Calculated properties

Compound  Space group  Case  expt.  Functional  Remark  Atomic volume [Å3/atom]
monoclinic Fe10PbSn  C2/m  -  -  DFT-PBEsol  -  13
orthorhombic IrRu5W2  Amm2  -  -  MACE-MPA-0 (machine-learned potential)  -  15
monoclinic AlO4W  C2/m  -  volume 9.78 Å³/atom (diffraction)  DFT-PBEsol  -  10
InSCl  R3m  -  -  HSE06+D3  -  28
monoclinic Cd5S4SeTeZn  Pm  -  -  DFT-PBEsol  -  26
monoclinic AgAl5IrY  C2/m  -  -  r2SCAN+D3(BJ)  -  18
KRuBi2O6  R3  -3.6% biaxial strain in the (0001) plane  -  DFT-PBEsol  -  15
cubic double perovskite Ba2O6UZn  -  (001) biaxial strain, ε = +1.5%  -  DFT-PBEsol  -  15
hexagonal zinc telluride (ZnTe)  P6422  P = 2 GPa  ZnTe (F-43m) at ambient pressure: volume 28.08 Å³/atom (diffraction)  DFT-PBEsol  -  24
Zr3TiO8  P-43m  -  -  r2SCAN+rVV10  -  11
Sc8In2AlGa  Imm2  -  -  DFT-r2SCAN  -  22
monoclinic C6Cl2N4S2  P21/c  P = 4 GPa  C6Cl2N4S2 (P21/c) at ambient pressure: volume 15.53 Å³/atom (293 K, diffraction)  r2SCAN+D3(BJ)-ATM  -  13
monoclinic Mg2O8Ta3  C2/m  -  -  DFT-r2SCAN  -  12
Hf2Ir2Co2InGa  P-4m2  +1% biaxial strain in the (001) plane  -  DFT-PBEsol  -  15
tetragonal Ga2MnNi5  I4/mmm  -  -  DFT-PBEsol  not the ground state  11
In3Se  Imm2  -  -  DFT-PBEsol  doubtful: it relaxed to a cell whose proportions differ from the given one's by over 8%  26